Calculations on MgCdZnTe3 (space group Cm) with DFT-PBEsol yield a calculated E_g^dir of 1.305 eV.
Calculations on ZnSnSb2 (space group I-42d) (-2% uniaxial strain along [110]) with mBJ yield a calculated E_g^dir of 0.335 eV. As measured, unstrained ZnSnSb2 (I-42d) has a band gap of 0.4 eV.
With hybrid DFT (HSE06), we obtain for tetragonal HfO6ScTa (space group P4_2nm, tetragonal) (ε = +4.5% along [100], all other strain components zero) a calculated E_g^dir of 4.983 eV.
Calculations on cubic InIrMgZr (space group F-43m, cubic) (-1.5% equibiaxial strain in (001)) with r2SCANh yield a calculated E_g^dir of 1.999 eV, a total energy per atom referenced to zero strain of 3.190 meV per atom and an average in-plane stress (σ_xx + σ_yy)/2 (tensile > 0) of -1.824 GPa.
Calculations on Cs2HgClBr3 (space group Immm) (-1% biaxial strain in the (100) plane) with hybrid DFT (HSE06) yield a calculated E_g^dir of 3.149 eV.
With hybrid DFT (HSE06), we obtain for LuMoO4Br (space group P-1) (+1.6% uniaxial strain along [001]) a calculated E_g^dir of 3.513 eV, a total energy per atom referenced to zero strain of 1.297 meV per atom and a tension-positive uniaxial stress of 1.483 GPa.
With r2SCAN0, we obtain for monoclinic CaS5Ti2 (space group C2, monoclinic) a calculated E_g^dir of 2.408 eV.
Calculations on hexagonal MoN2Zn (space group P6_3/mmc, hexagonal) with TASK yield a calculated E_g^dir of 1.889 eV.
With hybrid DFT (HSE06), we obtain for monoclinic CsF4O2OsRb (space group Cm, monoclinic) (-1.5% equibiaxial strain in (001)) a calculated E_g^dir of 3.171 eV.
With DFT (r2SCAN), we obtain for monoclinic Cd2HgMgS4 (space group Pm, monoclinic) (uniaxial strain ∥ [001]: -2.4%) a calculated E_g^dir of 1.533 eV.
With hybrid DFT (HSE06), we obtain for stannite CdCu2SiTe4 (+1.5% equibiaxial strain in (001)) a calculated E_g^dir of 1.159 eV, a total energy per atom referenced to zero strain of 2.472 meV per atom and an average in-plane stress (σ_xx + σ_yy)/2 (tensile > 0) of 0.917 GPa.
Calculations on rhombohedral scandium aluminate (space group R32, rhombohedral) with hybrid DFT (HSE06) yield a calculated E_g^dir of 6.433 eV.